Simulation summary

Task: estimate the PET-OMat-S (machine-learned potential) result for WCo2 (space group I4/mmm, no. 139).
Answer: average volume per atom 12.5 Å³/atom

Q: What does DFT (LDA) give for ordered In0.5Ga0.5S0.5Te0.5 (space group Fmmm, no. 69) (at a pressure of 3 GPa) (remark: doubtful: the k-mesh, or the interpolation on it, may be too coarse)?
A: The average volume per atom is 23.0 Å³/atom.

Experimentally, InN (P63mc) has a volume of 15.39 Å³/atom (diffraction).
Q: What does DFT (LDA) give for InN (space group F-43m, no. 216)?
A: The average volume per atom is 15.4 Å³/atom.

Q: What does DFT-PBEsol give for Ga6Al2P7As (space group P3m1)?
A: The average volume per atom is 20.5 Å³/atom.

Task: estimate the DFT-PBE result for Co2Fe2Ni (space group I4mm, no. 107).
Answer: average volume per atom 11.3 Å³/atom

Task: estimate the PET-OMat-S+D3(BJ) (machine-learned potential) result for Ba2SrZr2SnO9 (space group P3m1, no. 156) (at a pressure of 4 GPa).
Answer: average volume per atom 14.2 Å³/atom

Q: What does DFT-PBE give for MgSnO3 (space group I4/mcm, no. 140)?
A: The average volume per atom is 12.2 Å³/atom.

Task: estimate the DFT-PBEsol result for SiCO4 (space group P21, no. 4) (+2.4% (001) biaxial strain).
Answer: average volume per atom 10.3 Å³/atom

When Si (Fd-3m) at ambient pressure is measured, the volume is 20.02 Å³/atom (300 K, diffraction).
Q: What does SCC-DFTB (tight binding) give for type-VIII clathrate Si (at a pressure of 1.5 GPa)?
A: The average volume per atom is 22.0 Å³/atom.

As measured, unstrained Pb3O4 (P42/mbc) has a volume of 18.20 Å³/atom (293 K, diffraction).
Q: What does PET-OMAD-S (machine-learned potential) give for Pb3O4 (space group P42/mbc, no. 135) (uniaxially strained by -2% along [100])?
A: The average volume per atom is 18.7 Å³/atom.

In experiments on NaLuS2 (R-3m), the volume is 21.69 Å³/atom (300 K, diffraction).
Q: What does revPBE give for NaLuS2 (space group R-3m, no. 166)?
A: The average volume per atom is 22.8 Å³/atom.

In the lab, MgS (Fm-3m) shows a volume of 17.61 Å³/atom (diffraction).
Q: What does PET-MAD-S 1.6 (machine-learned potential) give for rock-salt MgS?
A: The average volume per atom is 17.7 Å³/atom.

Q: What does DFT-PBE give for ordered Ga0.5Al0.5As0.5Sb0.5 (space group P3m1, no. 156)?
A: The average volume per atom is 26.7 Å³/atom.

Task: estimate the PBE+D3(BJ) result for Mg2PCl (space group R3m, no. 160).
Answer: average volume per atom 24.4 Å³/atom

Task: estimate the DFT (LDA) result for CoNiGeSi (space group P21, no. 4) (uniaxially strained by +3.6% along [010]).
Answer: average volume per atom 11.3 Å³/atom

Q: What does r²SCAN+rVV10 give for Hf2NbNiSi4 (space group Pm, no. 6)?
A: The average volume per atom is 15.3 Å³/atom.

Q: What does DFT-r2SCAN give for Mo4IrPt2Ag (space group Pmm2, no. 25)?
A: The average volume per atom is 15.3 Å³/atom.

In the lab, unstrained MgB2 (P6/mmm) shows a volume of 9.68 Å³/atom (diffraction).
Task: estimate the PBE+D4 result for AlB2-type MgB2 (uniaxially strained by +1.5% along [1-100]).
Answer: average volume per atom 9.5 Å³/atom

Q: What does r²SCAN+rVV10 give for ordered Ge0.5Si0.5C (space group P-4m2, no. 115)?
A: The average volume per atom is 11.1 Å³/atom.

Task: estimate the DFT (LDA) result for TiSn3S8 (space group Pm, no. 6).
Answer: average volume per atom 20.6 Å³/atom

In the lab, NiAl (Pm-3m) shows a volume of 11.96 Å³/atom (diffraction).
Task: estimate the MACE-MPA-0 (machine-learned potential) result for B2 NiAl.
Answer: average volume per atom 12.0 Å³/atom

Q: What does DFT-PBEsol give for TiSiO4 (space group F-43m, no. 216) (at a pressure of 1.5 GPa)?
A: The average volume per atom is 20.2 Å³/atom.

In the lab, unstrained K2SiF6 (Fm-3m) shows a volume of 14.99 Å³/atom (diffraction).
Q: What does PET-MAD-S 1.6+D3(BJ) (machine-learned potential) give for K2SiF6 (space group Fm-3m, no. 225) (-0.5% (111) biaxial strain)?
A: The average volume per atom is 14.0 Å³/atom.

Task: estimate the rVV10 result for ordered Sn0.25Ge0.75Te0.25Se0.75 (space group Pm, no. 6).
Answer: average volume per atom 27.3 Å³/atom